Computed values

[HISS] Fe₄Ir (I4/m, #87), uniaxial strain ε = +3% along [110]: net magnetic moment = 2.6 μB/atom
[r2SCAN] TiPdAs (P6̄2m, #189): net magnetic moment = 0.2 μB/atom
[PBEsol+SOC] MnNi3Ga2 (P-3m1): net magnetic moment = 0.7 μB/atom
[BLYP] Fe3Ge (Pm-3m): net magnetic moment = 1.6 μB/atom; vs experiment: net moment 1.65 μB/atom (by magnetisation measurements)
[r2SCAN] CsLiMnTe₂ (I4̄m2, #119), under biaxial strain of +1.6% in the (001) plane (remark: not the ground state): net magnetic moment = 1.0 μB/atom
[OFR2] NiRhF₆ (R3̄, #148): net magnetic moment = 0.4 μB/atom
[PBEsol] PdPtNi2 (P4/mmm): net magnetic moment = 0.5 μB/atom
[vdW-DF2] Rb2V2Br5Cl (Amm2) (remark: not the ground state): net magnetic moment = 0.6 μB/atom
[PBEsol] NaCl-type chromium monocarbide, under biaxial strain of -1.6% in the (110) plane: net magnetic moment = 0.3 μB/atom
[LDA] Co₄Al₃Ge (P4/mmm, #123), under biaxial strain of -3% in the (001) plane: net magnetic moment = 0.0 μB/atom
[r2SCAN+rVV10] Sc₄HfZrCo₆ (I4/mmm, #139): net magnetic moment = 0.2 μB/atom
[LDA] NiY₂SiO₆ (R3̄, #148): net magnetic moment = 0.2 μB/atom
[LDA] V3S2Se3Te (Cm): net magnetic moment = 0.2 μB/atom
[PBEsol] Cs₂KCuF₆ (Fm3̄m, #225), biaxially strained by -2.4% in the (111) plane, cell otherwise fixed: net magnetic moment = 0.2 μB/atom
[HSE06] Ag₂MnPbS₄ (I4̄2m, #121) (remark: doubtful: it relaxed to a cell whose proportions differ from the given one's by over 8%): net magnetic moment = 0.6 μB/atom
[HSE03] MnPdNi₂ (C2/m, #12) (remark: doubtful: it relaxed to a cell whose proportions differ from the given one's by over 8%): net magnetic moment = 1.5 μB/atom